[r2SCAN] lithium hafnium rhodium germanide (LiHfRhGe) in F-43m: average lattice thermal conductivity at 300 K = 14.22 W m-1 K-1, mean κ_lat of the monoisotopic crystal at T = 300 K = 15.42 W m-1 K-1
[PBEsol] Pb₃SSeTe in P3m1 (remark: doubtful): average lattice thermal conductivity at 300 K = 1.072 W m-1 K-1, mean κ_lat of the monoisotopic crystal at T = 300 K = 1.073 W m-1 K-1
[PET-MAD-S 1.6 (machine-learned potential)] ScAlCO in P63mc, -0.8% uniaxial strain along [1-100]: average lattice thermal conductivity at 300 K = 25.85 W m-1 K-1, in-plane (⊥ c) lattice thermal conductivity at 300 K = 27.43 W m-1 K-1, c-axis lattice thermal conductivity at 300 K = 22.68 W m-1 K-1, mean κ_lat of the monoisotopic crystal at T = 300 K = 25.87 W m-1 K-1
[PET-OMat-S (machine-learned potential)] HgZnTe2 in P-4m2, +3% biaxial strain in the (001) plane: average lattice thermal conductivity at 300 K = 1.623 W m-1 K-1, in-plane (⊥ c) lattice thermal conductivity at 300 K = 1.881 W m-1 K-1, c-axis lattice thermal conductivity at 300 K = 1.108 W m-1 K-1, mean κ_lat of the monoisotopic crystal at T = 300 K = 1.633 W m-1 K-1
[PET-OMAD-S (machine-learned potential)] ZnTe in F-43m, +2.25% biaxial strain in the (111) plane: average lattice thermal conductivity at 300 K = 13.85 W m-1 K-1, in-plane (⊥ c) lattice thermal conductivity at 300 K = 13.05 W m-1 K-1, c-axis lattice thermal conductivity at 300 K = 15.44 W m-1 K-1, mean κ_lat of the monoisotopic crystal at T = 300 K = 14.28 W m-1 K-1 [expt.: unstrained ZnTe (F-43m): thermal conductivity 0.18 W/(cm K) (300 K, lattice part); unstrained ZnTe (cubic, F-43m): thermal conductivity 0.18 W/(cm K) (300 K)]
[PET-OMAD-S (machine-learned potential)] sinoite (disilicon dinitride oxide), biaxially strained by +4.5% in the (001) plane: average lattice thermal conductivity at 300 K = 98.80 W m-1 K-1, mean κ_lat of the monoisotopic crystal at T = 300 K = 100.7 W m-1 K-1
[PET-OMAD-S (machine-learned potential)] scandium indium aluminum nitride (ScInAlN₃) in P3m1, at 4 GPa: average lattice thermal conductivity at 300 K = 10.82 W m-1 K-1, in-plane (⊥ c) lattice thermal conductivity at 300 K = 11.25 W m-1 K-1, c-axis lattice thermal conductivity at 300 K = 9.963 W m-1 K-1, mean κ_lat of the monoisotopic crystal at T = 300 K = 10.83 W m-1 K-1
[PET-OMat-S (machine-learned potential)] wurtzite zinc(II) oxide: average lattice thermal conductivity at 300 K = 47.52 W m-1 K-1, in-plane (⊥ c) lattice thermal conductivity at 300 K = 44.86 W m-1 K-1, c-axis lattice thermal conductivity at 300 K = 52.84 W m-1 K-1, mean κ_lat of the monoisotopic crystal at T = 300 K = 51.92 W m-1 K-1 [expt.: thermal conductivity 60 W/(m K) (300 K), thermal conductivity 60 W/(m K) (wurtzite, in the basal plane), thermal conductivity 55 W/(m K) (along c, 295 K, time-domain thermoreflectance)]
[PBEsol] bismuth oxyselenide in I4/mmm: average lattice thermal conductivity at 300 K = 2.644 W m-1 K-1, in-plane (⊥ c) lattice thermal conductivity at 300 K = 3.189 W m-1 K-1, c-axis lattice thermal conductivity at 300 K = 1.553 W m-1 K-1, mean κ_lat of the monoisotopic crystal at T = 300 K = 2.661 W m-1 K-1 [expt.: thermal conductivity 1 W/(m K) (polycrystal, 295 K, measured total), thermal conductivity 1.74 W/(m K) (single crystal, in the basal plane, 300 K, frequency-domain thermoreflectance), thermal conductivity 0.92 W/(m K) (single crystal, along c, 300 K, frequency-domain thermoreflectance)]
[r2SCAN] ordered Mg₀.₅Cd₀.₂₅Zn₀.₂₅O in P-4m2, at 2 GPa: average lattice thermal conductivity at 300 K = 22.87 W m-1 K-1, in-plane (⊥ c) lattice thermal conductivity at 300 K = 29.08 W m-1 K-1, c-axis lattice thermal conductivity at 300 K = 10.44 W m-1 K-1, mean κ_lat of the monoisotopic crystal at T = 300 K = 24.37 W m-1 K-1
[r2SCAN] magnesium zinc oxide (MgZn₂O₃) in I4/mmm, at 1.5 GPa: average lattice thermal conductivity at 300 K = 16.12 W m-1 K-1, in-plane (⊥ c) lattice thermal conductivity at 300 K = 17.70 W m-1 K-1, mean κ_lat of the monoisotopic crystal at T = 300 K = 16.39 W m-1 K-1
[PET-OMAD-S (machine-learned potential)] scandium indium aluminum nitride (Sc₂InAl₃N₆) in P-3m1, biaxially strained by -0.8% in the (0001) plane: average lattice thermal conductivity at 300 K = 13.87 W m-1 K-1, in-plane (⊥ c) lattice thermal conductivity at 300 K = 15.04 W m-1 K-1, c-axis lattice thermal conductivity at 300 K = 11.53 W m-1 K-1, mean κ_lat of the monoisotopic crystal at T = 300 K = 13.88 W m-1 K-1
[PET-OMAD-S (machine-learned potential)] ordered Al₀.₇₅Ga₀.₂₅N in Pm-3m: average lattice thermal conductivity at 300 K = 28.76 W m-1 K-1, mean κ_lat of the monoisotopic crystal at T = 300 K = 28.98 W m-1 K-1
[PET-MAD-S 1.6 (machine-learned potential)] GaBNP in P3m1, at 2 GPa: average lattice thermal conductivity at 300 K = 131.5 W m-1 K-1, in-plane (⊥ c) lattice thermal conductivity at 300 K = 154.6 W m-1 K-1, c-axis lattice thermal conductivity at 300 K = 85.44 W m-1 K-1, mean κ_lat of the monoisotopic crystal at T = 300 K = 141.3 W m-1 K-1
[PET-OMAD-S (machine-learned potential)] antifluorite potassium sulphide: average lattice thermal conductivity at 300 K = 3.550 W m-1 K-1, mean κ_lat of the monoisotopic crystal at T = 300 K = 3.574 W m-1 K-1
[PET-OMat-S (machine-learned potential)] magnesium cadmium sulfide (MgCd₂S₃) in Immm, [010]–[001] shear strain: +4.5%: average lattice thermal conductivity at 300 K = 1.807 W m-1 K-1, mean κ_lat of the monoisotopic crystal at T = 300 K = 1.812 W m-1 K-1